Simulation summary

We ran TASK on tetragonal Mn<sub>2</sub>Ca<sub>3</sub>O<sub>7</sub> (I4/mmm, No. 139) (remark: not the ground state) and found that its magnetic moment per atom is 0.5 μ_B/atom.
We ran r2SCAN on cubic Pd<sub>2</sub>HfMg (Fm-3m, No. 225) and found that its formation energy per atom is -0.7 eV atom⁻¹.
We ran HSE06 on orthorhombic Mo<sub>4</sub>NiNb (Cmmm, No. 65) and found that its average DOS within approximately ±0.2 eV of the Fermi level is 0.707 states/eV per atom, its G<sub>VRH</sub> is 74.53 GPa, its isotropic Young's modulus in the Voigt–Reuss–Hill (VRH) scheme is 202.6 GPa, its ν<sub>H</sub> is 0.359, its longitudinal sound speed in the polycrystalline material is 5.877 km/s and its polycrystalline shear wave velocity is 2.757 km/s.
We ran PBEsol+U+SOC on orthorhombic Cr<sub>2</sub>Sr<sub>2</sub>O<sub>5</sub> (Pmmm, No. 47) (AFM, alternating (001) planes) (remark: doubtful) and found that its average DOS within approximately ±0.2 eV of the Fermi level is 0.243 states/eV per atom and its maximum spin magnetic moment on a single atom is 3.172 μB.
When tetragonal carbon disulfide (P4<sub>2</sub>/mnm, No. 136) is calculated with evGW0@r2SCAN, the calculated band gap is 6.4 eV.
When monoclinic C<sub>28</sub>H<sub>22</sub>O<sub>2</sub>S<sub>4</sub> (P2<sub>1</sub>/c, No. 14) is calculated with DD-r2SCANH, the calculated band gap is 2.1 eV.
When rhombohedral Sn<sub>4</sub>SiGe<sub>3</sub> (R3m, No. 160) (uniaxially strained by -1.5% along [0001]) is calculated with GFN1-xTB (tight binding), the volume is 28 Å^3/atom.
When orthorhombic Co<sub>4</sub>Ir<sub>2</sub>MoTa (Cmmm, No. 65) is calculated with BEEF-vdW (remark: doubtful: it includes the strain energy of another functional's geometry), the formation energy per atom is -0.2 eV atom⁻¹.
We ran AM05 on L10 IrNb (uniaxially strained by +2% along [001]) and found that its average DOS within approximately ±0.2 eV of the Fermi level is 0.873 states/eV per atom, its avg. Fermi velocity v<sub>F</sub> is 6.105 10⁵ m/s and its applied uniaxial stress (σ > 0 for tension) is 5.950 GPa.
As measured, Pd3Hf (P63/mmc) has a volume of 15.57 Å³/atom (diffraction). We ran PBEsol on Ni3Ti-type Pd<sub>3</sub>Hf and found that its volume is 15 Å^3/atom.
When trigonal CrMo<sub>2</sub>ZrN<sub>4</sub> (P3m1, No. 156) is calculated with MACE-MPA-0 (machine-learned potential) (remark: without LO-TO splitting), the top zone-centre optical mode is 564 cm-1.
When Fe6NiGe (P4/mmm) is calculated with PET-OMat-S (machine-learned potential) (remark: doubtful: it relaxed to a cell whose proportions differ from the given one's by over 8%; without LO-TO splitting), the top zone-centre optical mode is 295 cm-1.